rhombohedral Y$_2$ScAlO$_6$ in R$\bar{3}$, (11$\bar{2}$0) face, 8.2 Å film by HSE03 => calculated VBM–CBM gap 4.83 eV
cubic Rb$_2$NaCrCl$_6$ in Fm$\bar{3}$m, titanium atom occupying a chromium lattice site, 1 in 4 by HSE06 => calculated widest DOS gap near the Fermi level E$_F$ 1.847 eV, total spin moment m$_s$ of the cell 10 Bohr magnetons, highest spin moment of any atom 2.932 Bohr magnetons
ScHf2Rh4Zn in R-3m by r²SCAN => atomic volume 16.0 A^3/atom
monoclinic Nb$_2$Mo$_2$CN$_3$ in P2/m, (110) face, 12.7 Å film by HSEsol (remark: doubtful: it includes the strain energy of another functional's geometry) => surface energy per unit area 2.84 J/m2
monoclinic Co$_3$NiB$_4$ in Cm by mBEEF => DOS within ~0.4 eV of E$_F$ 0.397 states/eV per atom
Fe2Co in I4/mmm, (110) surface, 4.0 Å film by HSE06 => calculated VBM–CBM gap 0.00 eV
monoclinic Hf$_3$S$_4$SeTe in Cm by rVV10 => heat of formation -1.46 eV atom⁻¹
trigonal YGa$_3$Al$_2$ in P$\bar{3}$m1, (10$\bar{1}$0) face, 3.9 Å film by r2SCAN+SOC (remark: doubtful: it includes the strain energy of another functional's geometry) => surface energy per unit area 1.10 J/m2
monoclinic Pb$_8$S$_5$Se$_3$ in Pm, neutral lead antisite on the sulfur site (site 1 of 5), 32-atom cell by r²SCAN => average outward movement of the atoms coordinating the defect site 0.123 Å, greatest distance moved by any host atom 0.234 Å
Cr3Si-type triniobium aluminide, rhenium atom occupying a niobium lattice site, 1 in 24 by r²SCAN => a-axis length 5.167 Å, mean dopant-site bond length (CN = 14) 2.963 Å, volume change per atom -0.897 %
orthorhombic CdHgSnSiP$_4$ in Ama2 by PET-MAD-S 1.6 (machine-learned potential) => isotropic aggregate V$_S$ 2.458 km s⁻¹, elastic Debye temperature θ$_D$ 285.9 K
Cd3HgSe2S2 in Amm2 by vdW-DF3-opt1 (remark: doubtful: it includes the strain energy of another functional's geometry) => heat of formation -0.53 eV atom⁻¹
tetragonal Ti$_2$TaNbN$_4$ in I4/mmm, sulfur atom occupying a nitrogen lattice site (next to 1 Nb, 1 Ta and 4 Ti), 1 in 20 by LDA (remark: doubtful: it includes the strain energy of another functional's geometry) => ΔE$_{sub}$ 2.83 eV
tetragonal VWSn in I4/mmm by r²SCAN => DOS within ~0.4 eV of E$_F$ 0.769 states/eV per atom
tetragonal TaNbMoMn in P4mm, (110) face, 11.0 Å film by HISS (remark: doubtful: the cells may be in different spin or electronic states, so their differences needn't come from the stated change) => electron work function 4.72 eV
CrB-type scandium monosilicide in Cmcm, (100) face, 9.9 Å film by r²SCAN => surface energy per unit area 1.96 J/m2
Zr2PdAl3 in P63/mmc, (10-10) surface, 13.9 Å film by r²SCAN => surface energy per unit area 1.75 J/m2
Nb3Ni2 in I4/mmm, neutral Ni vacancy, 25-atom cell by r²SCAN => DOS within ~0.4 eV of E$_F$ 0.938 states/eV per atom
Y2Cu2O5 in C2/m, (100) surface, 11.5 Å film by HSE06 (remark: doubtful) => electron work function 4.92 eV
orthorhombic AgCu$_4$AuSn$_2$ in Amm2 by optPBE-vdW => DOS within ~0.4 eV of E$_F$ 0.266 states/eV per atom
trigonal mercury dibromide (HgBr$_2$) in P$\bar{3}$m1 by HSE06+D3 => calculated VBM–CBM gap 2.70 eV [measured: HgBr2 (Cmc21): band gap = 3.3 eV]
monoclinic LiMnF$_4$ in P2$_1$/c, (001) face, 13.1 Å film by HSE06 => average nearest-neighbour interatomic distance 1.854 Å, film thickness t from the outermost nuclear positions 11.94 Å, smallest interatomic separation 1.798 Å
Co3PdN in Pm-3m, In substituting for Pd, 1 in 8 by AM05 (remark: doubtful: it includes the strain energy of another functional's geometry) => ΔE$_{sub}$ -0.38 eV
monoclinic ScSbO$_4$ in P2$_1$/c by r2SCAN+D3(BJ) => heat of formation -2.61 eV atom⁻¹
monoclinic cobalt phosphosulphide (CoPS) in P2$_1$/c by PBEsol => polycrystalline shear modulus in the Voigt-Reuss-Hill approximation 126.0 GPa, Young's modulus (Voigt–Reuss–Hill average) 304.4 GPa, ν$_{VRH}$ 0.208, v$_L$ (polycrystal) 8.122 km s⁻¹, isotropic aggregate V$_S$ 4.933 km s⁻¹
cubic TaRhCoZn in F$\bar{4}$3m, (110) face, 8.5 Å film by HSE06 (remark: doubtful) => electron work function 4.48 eV
monoclinic CsKMgPb in P2$_1$/m by r²SCAN => calculated widest DOS gap near the Fermi level E$_F$ 0.332 eV, calculated HOMO-LUMO gap 0.332 eV
hexagonal Ti$_{12}$Al$_4$C$_7$P in P$\bar{6}$m2, far pair by PBEsol => DOS within ~0.4 eV of E$_F$ 0.343 states/eV per atom, pair association energy (negative favors association) -0.178 eV
trigonal Mo$_2$PtC in P$\bar{3}$m1, (10$\bar{1}$0) face, 10.0 Å film by HSE06 => calculated VBM–CBM gap 0.00 eV
Z-phase NbCrN by r²SCAN => a-axis length 3.007 Å, lattice parameter c 7.364 Å [measured: a = 3.029, c = 7.36 Å (powder X-ray diffraction)]
hexagonal TaFeGe in P$\bar{6}$2m, (10$\bar{1}$0) face, 21.4 Å film by r²SCAN (remark: doubtful) => surface energy per unit area 1.46 J/m2
monoclinic ScGa$_5$Al$_2$N$_8$ in Cm, tin atom occupying a gallium lattice site (site 5 of 5), 1 in 10 by HSE06 => calculated widest DOS gap near the Fermi level E$_F$ 2.960 eV, calculated HOMO-LUMO gap 0.000 eV